Computed values

compound	symmetry	system	functional	theoretical band gap [eV]	experiment
Th2IrSi3	Imm2	-	DFT-r2SCAN	0.00	-
CaPa₂N₄	P2/m, No. 10	-	DFT-HSE06	2.65	-
BaPbW2O8	I-4	-	DD-r²SCANH with spin-orbit coupling	5.63	-
SrSc2ZrS6	P-31m	-	DFT-r2SCAN	1.65	-
InGe₄SeI₂	P3̄m1, No. 164	-	r²SCAN+rVV10	0.50	-
OsBe₂	P6₃/mmc, No. 194	-	DFT-r2SCAN	0.00	band gap 0 eV (a metal, no gap)
NaLiMg₂As₂	P4̄m2, No. 115	-	DD-r²SCANH with spin-orbit coupling	2.40	-
Na₂LiSb	P6₃/mmc, No. 194	start: r²SCAN	GW (G0W0 from r²SCAN)	1.83	-
NaVTeO6	P3	-	DFT-HSE06	3.20	-
Li₂CaSiO₄	I4̄2m, No. 121	-	BEEF-vdW	5.46	-
TlReO4	P-4	-	DFT-r2SCAN	3.46	-
Tl₈B₂Se₆BrCl	P1, No. 1	-	DFT-r2SCAN	1.66	-
V2O5	P-4m2	no spin	DFT-r2SCAN	1.30	V2O5 (Pmmn): band gap 2.23 eV
spinel Sn3N4	Fd-3m	-	DFT-HSE06	1.64	band gap 1.6 eV (γ, spinel, direct, approximate)
KRhO2	R-3m	-	DD-r²SCANH with spin-orbit coupling	3.51	-
Ag₂Nb₄O₁₁	Cc, No. 9	-	GW (G0W0 from r²SCAN)	3.77	Ag2Nb4O11 (R3c): band gap 3.1 eV
CuBe₂BS₄	Pmn2₁, No. 31	-	DFT-HSE06	3.66	-
NaAuSe	Cmcm, No. 63	-	DFT-r2SCAN	2.15	-
petedunnite (CaZnSi₂O₆)	-	-	an optimally tuned hybrid with spin-orbit coupling	7.81	-
PbHgF6	R-3	-	DFT-r2SCAN	1.90	-
K₂GeBr₆	Fm3̄m, No. 225	-	DFT-HSE06	1.63	-
Li₂BeH₄	I4̄, No. 82	-	DFT-HSE06	5.62	-
CuPtAsS2	Cmc21	-	DFT-HSE06	0.43	-
SrMg₂Pd₂	P4/nmm, No. 129	-	DFT-r2SCAN	0.00	-